{"formula": "Zn6SSe3Te2", "sg": "P3m1", "xc": "GGA-PBE", "cell parameter a [angstrom]": 4.128, "lattice parameter c [angstrom]": 20.21}
{"formula": "Ge4SiC", "sg": "P3m1", "case": "Ga_Ge center (site 4 of 4), 1 out of 16", "xc": "GGA-PBE", "cell parameter a [angstrom]": 3.769, "lattice parameter c [angstrom]": 9.411, "mean distance between the dopant and its 4 nearest neighbours [angstrom]": 2.415, "volumetric strain based on volume per atom [%]": -0.259}
{"formula": "LaIrSi3", "sg": "I4mm", "xc": "GGA-PBEsol", "cell parameter a [angstrom]": 4.256, "lattice parameter c [angstrom]": 9.817, "observed": "a = 4.278, c = 9.83 Å (diffraction)"}
{"formula": "NbWN2I2", "sg": "Cm", "xc": "PBE+D3(BJ)", "cell parameter a [angstrom]": 11.94, "cell length b [angstrom]": 3.256, "lattice parameter c [angstrom]": 5.632, "density ρ [g cm⁻³]": 8.558, "mean distance to the closest neighbouring atom [angstrom]": 2.308, "angle β between the conventional lattice vectors a and c [degrees]": 98.19}
{"formula": "Zn3V", "sg": "Pm-3m", "xc": "GGA-PBEsol", "cell parameter a [angstrom]": 3.765, "observed": "a = 3.848 Å (diffraction)"}
{"formula": "NiVSi", "sg": "F-43m", "xc": "GGA-PBEsol", "cell parameter a [angstrom]": 5.431, "density ρ [g cm⁻³]": 5.710, "mean distance to the closest neighbouring atom [angstrom]": 2.352, "shortest interatomic distance [angstrom]": 2.352}
{"formula": "Si6ON7", "sg": "Pm", "case": "near configuration", "xc": "GGA-PBEsol", "cell parameter a [angstrom]": 7.881, "cell length b [angstrom]": 5.815, "lattice parameter c [angstrom]": 7.632, "closest separation of the O atom pair [angstrom]": 3.775}
{"formula": "ZnSnTe3", "sg": "R3m", "xc": "GGA-PBEsol", "cell parameter a [angstrom]": 4.179, "lattice parameter c [angstrom]": 26.86, "density ρ [g cm⁻³]": 6.950, "mean distance to the closest neighbouring atom [angstrom]": 2.853, "shortest interatomic distance [angstrom]": 2.695}
{"formula": "β-Sn3N4", "xc": "GGA-PBE", "cell parameter a [angstrom]": 8.917, "lattice parameter c [angstrom]": 3.463, "density ρ [g cm⁻³]": 5.740, "mean distance to the closest neighbouring atom [angstrom]": 2.047, "shortest interatomic distance [angstrom]": 2.043, "observed": "Sn3N4 (γ, spinel, Fd-3m): density 7.42 g/cm³"}
{"formula": "MgZnO2", "sg": "R-3m", "case": "P substituting for O (next to 3 Mg and 3 Zn), 1 in 16", "xc": "GGA-PBE", "cell parameter a [angstrom]": 3.081, "lattice parameter c [angstrom]": 30.56, "mean distance between the dopant and its 6 nearest neighbours [angstrom]": 2.349, "volumetric strain based on volume per atom [%]": 5.789}
{"formula": "GaIn4As5", "sg": "Cm", "xc": "r²SCAN", "cell parameter a [angstrom]": 7.382, "cell length b [angstrom]": 4.264, "lattice parameter c [angstrom]": 17.56}
{"formula": "Si5GeN8", "sg": "Pm", "xc": "GGA-PBE", "cell parameter a [angstrom]": 7.721, "cell length b [angstrom]": 2.956, "lattice parameter c [angstrom]": 7.745}